Calculated properties

Within HSE06@PBE, CsH6KO6Sn (No. 146) is found to have a calculated band gap of 5.4 eV. fluorite-type silicon(IV) oxide (No. 225) was studied in HSE, where its calculated band gap equals 3.6 eV. Experimentally, SiO2 (phase not stated) has a band gap of 9.0 eV (indirect). AgCrSeTe (R3m) (+3% biaxial strain in the (0001) plane, other dimensions held) was studied in GGA-PBEsol, where its calculated band gap equals 0.0 eV. ordered Sn0.25Ge0.75S0.25Se0.75 (No. 6) (uniaxial strain ∥ [010]: +3.6%) was studied in HSE06@PBE, where its calculated band gap equals 1.2 eV. Within RPBE, IrCo2 (P-3m1) (remark: not the ground state) is found to have a calculated band gap of 0.0 eV. sodium metaniobate (NaNbO3) (No. 161) was studied in GGA-PBE, where its calculated band gap equals 2.8 eV. Experiment gives NaNbO3 (perovskite, Pbcm) a band gap of 3.3 eV. D023 TiAl3 (I4/mmm) was studied in optB88-vdW, where its calculated band gap equals 0.0 eV. When TiAl3 (phase not stated) is measured, the band gap is 0 eV (metallic, no gap). Within GLLB-SC, bulk Janus 3R-MoSSe (+1% equibiaxial strain in (0001)) is found to have a calculated band gap of 1.1 eV. Experimentally, MoSSe (P3m1) has an optical gap of 1.68 eV (film, 1 layer, photoluminescence). Within DFT-LDA, ordered WS1.25Se0.75 (No. 6) (-0.5% equibiaxial strain in (001)) is found to have a calculated band gap of 0.8 eV. Within GGA-PBEsol, ordered Cd0.5Zn0.5S (No. 156) (+4.5% equibiaxial strain in (11-20)) is found to have a calculated band gap of 0.8 eV. A nanosheet of BiSbTe3 (biaxially strained in plane by -1.5%) was studied in HSE06@PBE, where its calculated band gap equals 1.2 eV. tolbachite (copper dichloride) (No. 12) ([100], [010] shear strain component = +4.5%) was studied in GGA-PBEsol (remark: doubtful: so small a gap may close between the k-points), where its calculated band gap equals 0.0 eV. Within GLLB-SC, Cs2HgCl4 (P21) is found to have a calculated band gap of 5.3 eV. Within GW (G₀W₀@PBE), ordered Na0.5Li0.5Cl (No. 123) (-1.5% equibiaxial strain in (001)) is found to have a calculated band gap of 8.3 eV. rutile (titanium(IV) oxide) (+3% equibiaxial strain in (001)) was studied in HSE, where its calculated band gap equals 3.3 eV. As measured, unstrained TiO2 (rutile, P42/mnm) has a band gap of 3.0 eV (direct). Within HSE06@PBE, S2SeZn3 (No. 156) (+2% equibiaxial strain in (0001)) is found to have a calculated band gap of 2.6 eV. H2LaNiSn (No. 194) (uniaxial strain ∥ [0001]: -3%) was studied in GGA-PBE, where its calculated band gap equals 0.0 eV. Ba3CdP2O (P4/mmm) was studied in PBE0, where its calculated band gap equals 2.0 eV. Within HSEsol, MgO3Zn2 (No. 164) (6 GPa) is found to have a calculated band gap of 3.6 eV. As measured, MgO3Zn2 (alloy, P63mc) has a band gap of 3.99 eV (film, optical transmission). Cu2InO4Sc (No. 12) (-3% equibiaxial strain in (001)) was studied in DFT-LDA, where its calculated band gap equals 1.3 eV. Within PBE+D3, alpha-cristobalite GeO2 (P41212) is found to have a calculated band gap of 3.1 eV. Measurements on GeO2 (rutile, P42/mnm) find a band gap of 4.68 eV (10 K, optical absorption). Within HSE, hexagonal chromium disilicide is found to have a calculated band gap of 1.2 eV. In the lab, it shows a band gap of 0.35 eV (C40, single crystal). Within HSE06@PBE, ordered Cd0.5Zn0.5S0.5Se0.5 (No. 8) (+1.5% equibiaxial strain in (010)) is found to have a calculated band gap of 1.7 eV. In experiments on Cd0.5Zn0.5S0.5Se0.5 (wurtzite, P63mc), the band gap is 2.45 eV (film, 300 K, optical transmission). Within revTPSS, WSO6 (P4mm) is found to have a calculated band gap of 1.5 eV. Within PBE+D3, As3B3GaSb (No. 160) is found to have a calculated band gap of 0.2 eV. BiCuSSb (No. 129) (3 GPa) was studied in DFT-LDA, where its calculated band gap equals 0.0 eV. S5SeZn6 (No. 115) (uniaxial strain ∥ [110]: +3%) was studied in GGA-PBEsol, where its calculated band gap equals 1.8 eV. rubidium chloride (RbCl) (No. 221) (ε_biax = +2.4% in the (110) plane, all other strains zero) was studied in rSCAN, where its calculated band gap equals 5.5 eV. When unstrained RbCl (NaCl type, Fm-3m) is measured, the band gap is 8.2 eV. Within GGA-PBE, CsF6Pb2Tl (No. 146) (+0.5% equibiaxial strain in (0001)) is found to have a calculated band gap of 3.5 eV. Within HSE06@PBE, ordered Ga0.75Al0.25As (No. 8) is found to have a calculated band gap of 1.5 eV. When Ga0.75Al0.25As (alloy, F-43m) is measured, the band gap is 1.81 eV (film, 300 K, direct, reflectivity). MgZnGe2O6 (R3) was studied in HSE06@PBE, where its calculated band gap equals 4.9 eV. Within HSE, AlNiS7Y3 (No. 173) (antiferromagnetic order between adjacent (0001) planes) is found to have a calculated band gap of 2.7 eV.